First-principles data

YAlGe in #63 was studied in MACE-MPA-0 (machine-learned potential), where its formation energy from the elements equals -0.67 eV/atom.

A sheet of SnPtSSe3 was studied in PBE (remark: doubtful), where its CBM depth below vacuum equals 4.60 eV.

TiV2NbSi8 in #25 (+1% biaxial strain in the (001) plane) was studied in PET-OMat-S (machine-learned potential), where its atomic volume equals 14.1 Å³ per atom.

monoclinic aluminum niobate (+1.2% uniaxial strain along [100]) was studied in LAK, where its calculated minimum vertical band gap equals 4.309 eV.

Within PBEsol, Sn4S5SeTe2 in Cm (+4.5% biaxial strain in the (010) plane, other dimensions held) is found to have a mean nearest-neighbour distance of 2.658 Å, a shortest Se–neighbor distance in the first coordination shell of 2.698 Å and a longest Se bond length in the first coordination shell of 2.737 Å.

PtCuAl in I4mm (at 3 GPa) was studied in PBEsol, where its ΔV/V0 equals -1.645 %.

SbNb2AsO10 in #6 (+3.6% biaxial strain in the (001) plane) was studied in r2SCAN (remark: doubtful), where its strain energy per atom equals 28.87 meV per atom.

Within HSE06@PBE, wurtzite gallium antimonide in #186 is found to have a calculated minimum vertical band gap of 0.672 eV. In the lab, GaSb (P63mc) shows a band gap of 0.84 eV (nanostructure, monochromated valence EELS onset).

GeSiO4 in #65 (-1.5% biaxial strain in the (001) plane) was studied in PBEsol, where its strain energy per atom equals 6.111 meV per atom and its half-trace of the in-plane stress tensor (compression negative) equals -7.324 GPa.

W3MoSe8 in #187 was studied in GFN1-xTB (tight binding), where its atomic volume equals 19.0 Å³ per atom.

Within PBE+D3(BJ), Ti2CO2 in #119 (on the lattice of Ge2CO2) (remark: doubtful) is found to have an εs of 17.1.

LiCoSc2 in #225 was studied in PBEsol (remark: doubtful: differences from other cells or methods may come from unequal k-meshes, smearings or other settings), where its lowest optical phonon frequency at Γ (imaginary shown as negative) equals 159.5 cm⁻¹.

Within PBE, WMo3N4 in P2/m (+3% uniaxial strain along [010], other dimensions held) is found to have a mean nearest-neighbour distance of 2.190 Å, a shortest W–neighbor distance in the first coordination shell of 2.182 Å and a longest W bond length in the first coordination shell of 2.191 Å.

Within PBE+U, AgCoRhF6 in #102 is found to have an a-axis length of 5.013 Å and a cell length c of 9.917 Å.

W3GeSi5 in Cm was studied in PET-OMAD-S (machine-learned potential), where its atomic volume equals 13.6 Å³ per atom.

ilmenite-type manganese metagermanate (+0.8% biaxial strain in the (0001) plane) was studied in PBE, where its total magnetic moment per atom equals 0.00 Bohr magnetons per atom.

CsO3Cl in #160 was studied in r2SCAN, where its density equals 3.661 g/cc, its mean nearest-neighbour distance equals 1.841 Å, its a-axis length equals 6.432 Å, its cell length c equals 8.217 Å and its avg. NN distance at the Cs site (9 neighbors) equals 3.269 Å. When it is measured, the density is 3.57 g/cm³ and a = 6.424, c = 8.254 Å.

Within PBE, Sc5Cr2In4 in #55 is found to have an a-axis length of 7.758 Å, a length of lattice vector b of 17.98 Å and a cell length c of 3.346 Å.

Within MACE-MPA-0 (machine-learned potential), Nb4CoSi in #124 is found to have an atomic volume of 16.2 Å³ per atom.

Within PBE+U, CaCoSn2O6 in #15 is found to have an atomic volume of 13.2 Å³ per atom.

Within HSE06, Ga5AlN6 in #146 is found to have a calculated energy gap of 3.59 eV.

γ-gallium selenide (-1% biaxial strain in the (0001) plane) was studied in optB88-vdW, where its strain energy per atom equals 1.562 meV per atom and its half-trace of the in-plane stress tensor (compression negative) equals -0.917 GPa.

LaIn2Sn in #123 was studied in MACE-MPA-0 (machine-learned potential), where its c44 equals 34.67 GPa, its νH equals 0.256, its polycrystalline longitudinal elastic wave velocity vl equals 3.426 km s⁻¹, its transverse elastic wave velocity in the polycrystal equals 1.962 km s⁻¹ and its ΘD (elastic) equals 214.8 K.

zinc telluride (ZnTe) in #186 (-2% biaxial strain in the (0001) plane) was studied in LDA, where its atomic volume equals 27.2 Å³ per atom. In the lab, unstrained ZnTe (F-43m) shows a volume of 28.22 Å³/atom (diffraction).

Within MACE-MPA-0 (machine-learned potential), Pb2NbTiO6 in #25 is found to have an atomic volume of 13.7 Å³ per atom.

Ru4Ge3Si in #146 (-0.75% biaxial strain in the (0001) plane) was studied in PBEsol, where its atomic volume equals 13.7 Å³ per atom.

Within PBE, ScLaAl2O6 in #164 is found to have a density of 4.575 g/cc, a mean nearest-neighbour distance of 1.947 Å, an a-axis length of 3.481 Å, a cell length c of 11.54 Å and an avg. NN distance at the La site (6 neighbors) of 2.359 Å.

Within PBEsol, a sheet of zinc oxide (ZnO) (+0.75% biaxial strain in its plane) is found to have a CBM depth below vacuum of 3.58 eV.

TaNbN2 in #25 was studied in PET-OMat-S (machine-learned potential), where its formation energy from the elements equals -1.17 eV/atom.

Within PET-OMat-S (machine-learned potential), Mg5HgSe5Te in P3m1 is found to have a lowest optical phonon frequency at Γ (imaginary shown as negative) of 21.26 cm⁻¹.

Within rev-vdW-DF2, 1T-hafnium disulfide is found to have a lowest optical phonon frequency at Γ (imaginary shown as negative) of 150.2 cm⁻¹.

AgTl4 in #229 (at 2 GPa) was studied in AM05 (remark: doubtful), where its near-Fermi-level density of states (DOS, window half-width ≈ 0.2 eV) equals 0.435 states/eV per atom.